Computed values

BaSrPdO<sub>3</sub> (Imm2) | DFT (PBEsol) | mean atomic volume: 16 Å^3/atom
NiAs-type NbS (P63/mmc), +1% biaxial strain in the (0001) plane | CHGNet 0.3.0 (machine-learned potential) | mean atomic volume: 16 Å^3/atom; vs experimental value: unstrained NbS (P63/mmc): volume 15.42 Å³/atom (diffraction)
Hf2WTi2C5 (R3m), +2.25% uniaxial strain along [1-100] | MACE-MPA-0 (machine-learned potential) | mean atomic volume: 11 Å^3/atom
ScSbSe<sub>3</sub> (Pnma) | PBE+D3(BJ) | mean atomic volume: 23 Å^3/atom
ordered MgS<sub>0.25</sub>Se<sub>0.25</sub>Te<sub>0.5</sub> (P3m1) | r2SCAN meta-GGA | mean atomic volume: 29 Å^3/atom
PtAg<sub>3</sub> (Pm-3m), +2.25% biaxial strain parallel to (001) | r2SCAN meta-GGA | mean atomic volume: 17 Å^3/atom
Cd2Mn3O8 (C2/m), -3% biaxial strain in the (010) plane | DFT-LDA | mean atomic volume: 10 Å^3/atom; vs experimental value: unstrained Cd2Mn3O8 (C2/m): volume 11.22 Å³/atom (diffraction)
GeSb<sub>2</sub>Te<sub>4</sub> (GST124) (I-4m2), at a pressure of 0.5 GPa | DFT (PBE) | mean atomic volume: 32 Å^3/atom
ordered In<sub>0.5</sub>Ga<sub>0.25</sub>Al<sub>0.25</sub>Sb (R3m), +1% biaxial strain parallel to (0001) | DFT (PBEsol) | mean atomic volume: 32 Å^3/atom
TiTaSiGe (Pmmm) | WC | mean atomic volume: 16 Å^3/atom
Ti<sub>4</sub>Nb<sub>2</sub>CN<sub>5</sub> (P-3m1) | r2SCAN meta-GGA | mean atomic volume: 10 Å^3/atom
Pt<sub>2</sub>PdNiSi<sub>4</sub> (Pm), at a pressure of 10 GPa | MACE-MPA-0 (machine-learned potential) | mean atomic volume: 14 Å^3/atom
RbRu<sub>2</sub>Ge<sub>2</sub> (Fddd), +2% biaxial strain parallel to (100) | DFT (PBE) | mean atomic volume: 23 Å^3/atom
FeCo<sub>2</sub>Pd (P2/m) | DFT (PBEsol) | mean atomic volume: 12 Å^3/atom
nevskite (bismuth monoselenide), +1% biaxial strain parallel to (0001) | PET-OMAD-S+D3(BJ) (machine-learned potential) | mean atomic volume: 28 Å^3/atom; vs experimental value: unstrained BiSe (Fm-3m): volume 26.87 Å³/atom (diffraction)
CdSrHg2 (Fm-3m) | r2SCAN meta-GGA | mean atomic volume: 26 Å^3/atom